LiTiRhPb in #216 | AM05 (remark: without LO-TO splitting) | highest Γ-point phonon frequency 391 cm⁻¹
Li2CrOBr5 in Cm | PET-OMat-S (machine-learned potential) (remark: without LO-TO splitting) | highest Γ-point phonon frequency 902 cm⁻¹
GaIn4P2As3 in Imm2 | PET-MAD-S 1.6 (machine-learned potential) (remark: without LO-TO splitting) | highest Γ-point phonon frequency 329 cm⁻¹
TiV2Sb in #131 | SevenNet-0 (machine-learned potential) (remark: without LO-TO splitting) | highest Γ-point phonon frequency 306 cm⁻¹
Au2AgZn in Fm-3m, at 16 GPa | DFT-PBEsol (remark: without LO-TO splitting) | highest Γ-point phonon frequency 198 cm⁻¹
CsMgZn3As3 in #25 | MACE-MPA-0 (machine-learned potential) (remark: without LO-TO splitting) | highest Γ-point phonon frequency 278 cm⁻¹
CsAlF4 in P4/mmm | PET-MAD-S 1.6 (machine-learned potential) (remark: without LO-TO splitting) | highest Γ-point phonon frequency 695 cm⁻¹
AlPdAu6 in #139 | DFT-PBEsol (remark: without LO-TO splitting) | highest Γ-point phonon frequency 221 cm⁻¹
CdBeSe2 in #122 | DFT (r2SCAN) (remark: without LO-TO splitting) | highest Γ-point phonon frequency 489 cm⁻¹
Ge5Si2C in #35, under an applied pressure of 8 GPa | hybrid DFT (HSE06) (remark: without LO-TO splitting) | highest Γ-point phonon frequency 670 cm⁻¹
IrPt3Rh4 in #166 | DFT (r2SCAN) (remark: without LO-TO splitting) | highest Γ-point phonon frequency 230 cm⁻¹
γ-SeO2 in #26 | rVV10 (remark: without LO-TO splitting) | highest Γ-point phonon frequency 862 cm⁻¹
CsSnF2Br in #8, -1.5% uniaxial strain parallel to [010] | DFT-PBEsol (remark: without LO-TO splitting) | highest Γ-point phonon frequency 386 cm⁻¹
RbLi2TeF in #123 | SevenNet-0 (machine-learned potential) (remark: without LO-TO splitting) | highest Γ-point phonon frequency 296 cm⁻¹
SnPtS2Te2 in #156 | r2SCAN+D3(BJ) (remark: without LO-TO splitting) | highest Γ-point phonon frequency 307 cm⁻¹
ordered Si0.5Ge0.5 in #44, -2.4% equibiaxial strain in (001) | Tersoff (force field) (remark: without LO-TO splitting) | highest Γ-point phonon frequency 527 cm⁻¹ [measured: Si0.5Ge0.5 (diamond-type random alloy, Fd-3m): highest zone-centre phonon = 490 cm⁻¹ (film, 300 K, Raman scattering)]
CsKIn2Pb2 in #99 | hybrid DFT (HSE06) (remark: without LO-TO splitting) | highest Γ-point phonon frequency 125 cm⁻¹
Cd7Se3Te4 in #160 | DFT (r2SCAN) (remark: without LO-TO splitting) | highest Γ-point phonon frequency 192 cm⁻¹
HfZrPb in P4/nmm | DFT (r2SCAN) (remark: without LO-TO splitting) | highest Γ-point phonon frequency 182 cm⁻¹
Mg5HgO6 in #164 | PET-OMAD-S (machine-learned potential) (remark: without LO-TO splitting) | highest Γ-point phonon frequency 626 cm⁻¹
Zn4SSeTe2 in #156 | MACE-MPA-0 (machine-learned potential) (remark: without LO-TO splitting) | highest Γ-point phonon frequency 279 cm⁻¹
PdSe2Br6 in #2, under an applied pressure of 1 GPa | r2SCAN+D3(BJ) (remark: without LO-TO splitting) | highest Γ-point phonon frequency 282 cm⁻¹
Zr3C2 in #164, +1.5% equibiaxial strain in (11-20), other strain components zero | DFT (r2SCAN) (remark: without LO-TO splitting) | highest Γ-point phonon frequency 550 cm⁻¹
chalcopyrite AgGaS2, -1.5% equibiaxial strain in (110) | PET-OMat-S (machine-learned potential) (remark: without LO-TO splitting) | highest Γ-point phonon frequency 344 cm⁻¹ [measured: unstrained AgGaS2 (I-42d): highest zone-centre phonon = 368.3 cm⁻¹ (E(TO) mode)]
AgCu2 in #194 | hybrid DFT (HSE06) (remark: without LO-TO splitting) | highest Γ-point phonon frequency 215 cm⁻¹
AuYTe2 in #160 | rVV10 (remark: without LO-TO splitting) | highest Γ-point phonon frequency 205 cm⁻¹
HfPt2 in #139 | PET-MAD-S 1.6 (machine-learned potential) (remark: without LO-TO splitting) | highest Γ-point phonon frequency 153 cm⁻¹
TiIrGe in #187 | SevenNet-l3i5 (machine-learned potential) (remark: without LO-TO splitting) | highest Γ-point phonon frequency 201 cm⁻¹
Hf2RuZn in P4/mmm | hybrid DFT (HSE06) (remark: without LO-TO splitting) | highest Γ-point phonon frequency 176 cm⁻¹
Ti2VAu in #131 | DFT-PBEsol (remark: without LO-TO splitting) | highest Γ-point phonon frequency 356 cm⁻¹
NiGe2 in #58 | DFT (r2SCAN) (remark: without LO-TO splitting) | highest Γ-point phonon frequency 272 cm⁻¹
LaFClI in #160 | rVV10 (remark: without LO-TO splitting) | highest Γ-point phonon frequency 299 cm⁻¹